According to MACE-MPA-0 (machine-learned potential), the cobalt palladium nickel silicide CoPd<sub>2</sub>NiSi<sub>4</sub> (Pm, #6) has a volume per atom of 13.3 Å³ per atom.

At the GGA-PBEsol level, the Ti-Zn-Al compound TiZn<sub>2</sub>Al<sub>5</sub> (C2/m, #12) shows a wavenumber of the lowest-lying optical phonon at the Brillouin zone centre (negative if imaginary) of 52.89 cm-1.

According to r²SCAN, YAl<sub>2</sub>CNO (R-3m, #166) has a formation energy from the elements of -1.78 eV/atom.

At the GGA-PBEsol level, ZnInAsSe (R3m) (remark: without LO-TO splitting) shows a maximum zone-center phonon frequency (no LO-TO splitting) of 231 cm-1.

According to MGGAC, the silver manganese fluoride Ag<sub>2</sub>MnF<sub>6</sub> (C2/m, #12) (remark: doubtful) has a hole conductivity effective mass (directional harmonic mean) of 4.617 m0.

According to r²SCAN, monoclinic S4SeSr3TeZn3 (C2) has a hole conductivity effective mass (directional harmonic mean) of 0.678 m0.

At the revTPSS level, Co2FeGa (Fm-3m) shows a volume per atom of 11.2 Å³ per atom. Experiment gives it a volume of 11.80 Å³/atom (diffraction).

According to r2SCAN+SOC, the palladium sulfide Pd<sub>3</sub>S (Cmcm, #63) (+1.5% axial strain in the [100] direction) has a near-Fermi-level density of states (DOS, window half-width ≈ 0.2 eV) of 0.356 states/eV per atom.

According to OFR2, the molybdenum palladium silicide MoPd<sub>3</sub>Si<sub>5</sub> (P3m1, #156) has a calculated energy band gap of 0.00 eV.

At the GGA-PBEsol level, MoWIr6Ge8 (R3) shows a formation energy from the elements of -0.14 eV/atom.

At the r2SCAN+SOC level, the barium platinum palladium phosphide Ba<sub>2</sub>Pt<sub>2</sub>Pd<sub>2</sub>P<sub>3</sub> (I-4m2, #119) shows a near-Fermi-level density of states (DOS, window half-width ≈ 0.2 eV) of 0.395 states/eV per atom.

According to MACE-MPA-0 (machine-learned potential), the ruthenium germanide Ru<sub>2</sub>Ge<sub>3</sub> (R-3c, #167) ((10-10) biaxial strain, ε = -0.5%) has a volume per atom of 16.8 Å³ per atom. Experiment gives unstrained Ru2Ge3 (Pbcn) a volume of 14.68 Å³/atom (diffraction).